C20H46N2O2Zn2 (P-1) by r2SCAN+D3(BJ) (remark: doubtful: the cell isn't fully relaxed) → volume 8.1 Å³ per atom [expt.: volume = 8.55 Å³/atom (100 K, diffraction)]
InPd₆Mn (Cmmm) by PBEsol+DMFT → largest lasting moment of a d shell in the paramagnet 4.149 μB, largest instantaneous moment of a d shell 4.224 μB